First-principles data

## monoclinic HfZrPtSe₆ in Cm, #8
rVV10 results
harmonic mean of the directional hole effective masses: 0.474 m_0

## hexagonal KBrCl₂ in P6₃/mmc, #194
DFT (LDA) results
volume: 36.1 Å³/atom

## orthorhombic Sr₂CoO₃ in Immm, #71, on the lattice of Ca2CoO3
BEEF-vdW results
computed band gap E_g: 0.00 eV

## tetragonal ordered Cd₀.₆Zn₀.₄Te in I-4m2, #119
DD-RSH-CAM results
computed E_g^dir: 1.990 eV
lab value: Cd0.6Zn0.4Te (alloy, F-43m): band gap 1.84 eV (film, 4.5 K, exciton photoluminescence plus binding energy)

## tetragonal CaLuS₂ in P4/mmm, #123
LAK results
ΔE_f: -2.17 eV atom⁻¹

## tetragonal RuCoNiAl₃ in P4mm, #99, +2% biaxial strain in the (001) plane
DFT-PBEsol results
phonon resistivity ρ_ph perpendicular to c at T = 300 K: 10.25 μΩ·cm
ρ_ph(300 K) along c: 11.64 μΩ·cm
electron-phonon interaction constant lambda: 0.146
average distance an electron travels between collisions at 300 K: 19.33 nm

## tetragonal BaAg₂Pb₂ in I4/mmm, #139
r2SCAN-L results
ΔE_f: -0.30 eV atom⁻¹

## HfWCu4 in F-43m, on the lattice of HfWZn4
HSE03 results
computed band gap E_g: 0.00 eV